AlInTeS2 (#8)
functional: MACE-MPA-0+D3(BJ) (machine-learned potential)
average volume per atom: 25.0 Å3/atom

MnSe (P63mc)
functional: DFT-r2SCAN
remark: not the ground state
average volume per atom: 26.0 Å3/atom
measured: volume = 24.70 Å³/atom (diffraction)

Ni2CoSi3 (#123)
functional: MACE-MPA-0 (machine-learned potential)
remark: doubtful: it relaxed to a cell whose proportions differ from the given one's by over 8%
average volume per atom: 10.9 Å3/atom

Sc6As2SeS3 (#5)
functional: BEEF-vdW
average volume per atom: 19.4 Å3/atom